Simulation summary

compound & space group & system & method & remark & result & experiment \\
\hline
Sc$_{2}$Al$_{3}$ & P4/m, tetragonal & - & r2SCAN meta-GGA & - & ρ$_{ph}$(300 K) in the ab plane 40.84 uOhm cm; c-axis electron-phonon resistivity at room temperature 29.11 uOhm cm; λ$_{ep}$ 0.299; mean free path of electrons at room temperature 6.832 nm & - \\
VNbP$_{2}$ & P$\bar{3}$m1, trigonal & - & DFT (PBEsol) & - & average volume per atom 14.3 Å³ per atom & - \\
CdIn2O4 & P-42m & - & r2SCAN meta-GGA & - & average volume per atom 17.4 Å³ per atom & CdIn2O4 (Fd-3m): volume = 13.75 Å³/atom (diffraction) \\
B1 cadmium monosulfide & - & -1% [111] uniaxial strain & PBEsol+D3(BJ) & doubtful: the gap is so narrow that the bands may be crossed or inverted & calculated smallest direct gap 2.057 eV & unstrained CdS (P63mc): band gap = 2.53 eV (298 K) \\
ScHfIr2 & P4/mmm & - & DFT (PBEsol) & - & electronic density of states near the Fermi level (within about 0.2 eV) 0.439 states/eV per atom; mean Fermi speed 5.345 10⁵ m/s; unscreened plasma energy averaged over polarisation directions 5.465 eV; basal-plane Drude plasma energy ħω_p 4.021 eV; c-axis Drude plasma frequency 7.567 eV; orientation-averaged ρλ product 11.64 10⁻¹⁶ Ω m² & - \\
AgTl2AsS2 & I-4m2 & at 1 GPa & MACE-MPA-0 (machine-learned potential) & without LO-TO splitting & top zone-centre optical mode 217 cm-1 & - \\
V2NiSi2 & Immm & - & r2SCAN+rVV10 & - & electronic density of states near the Fermi level (within about 0.2 eV) 0.447 states/eV per atom & - \\
In2Al2AsSb3 & Pmm2 & - & DFT-LDA & without LO-TO splitting & top zone-centre optical mode 332 cm-1 & - \\
Ba3Sr2N2S2 & Cm & - & HSE06 hybrid DFT & - & formation enthalpy -1.18 eV/atom & - \\
lithium indate & I$\bar{4}$2d, tetragonal & - & BLYP & - & hole effective mass (harmonic mean over directions) 0.903 m0 & - \\
Heusler ZrCu$_{2}$In & - & - & HSE06 hybrid DFT & - & lowest q = 0 optical phonon frequency ν$_{opt}$ (minus sign if imaginary) 135.1 cm-1 & - \\
pyrite-type zinc dioxide & - & (001) biaxial strain, ε = +1% & AM05 & - & average volume per atom 9.8 Å³ per atom & - \\
Sn$_{3}$ZnSe$_{4}$ & Amm2, orthorhombic & lattice fixed to that of Cd$_{3}$ZnSe$_{4}$ & PET-OMat-S (machine-learned potential) & - & lowest q = 0 optical phonon frequency ν$_{opt}$ (minus sign if imaginary) -43.65 cm-1 & - \\
Mg$_{2}$Pt$_{4}$Ag$_{2}$B & I4/mmm, tetragonal & - & PET-OMAD-S (machine-learned potential) & - & lowest q = 0 optical phonon frequency ν$_{opt}$ (minus sign if imaginary) 63.78 cm-1 & - \\
ordered WS$_{0.5}$Se$_{1.5}$ & P$\bar{1}$, triclinic & - & r2SCAN+rVV10 & - & density ρ 8.366 g/cm³; mean nearest-neighbour distance 2.477 Å; lattice parameter a 6.524 Å; lattice parameter b 6.731 Å; c 6.951 Å; ⟨d$_{NN}$⟩ (W site, 6-fold coordination) 2.537 Å & - \\
CsKAg$_{2}$O$_{4}$ & C2, monoclinic & (001) biaxial strain, ε = -2% & DFT (PBEsol) & - & E$_{strained}$ − E$_{unstrained}$ 2.292 meV atom⁻¹; half-trace of the in-plane stress tensor (compression negative) -0.867 GPa & - \\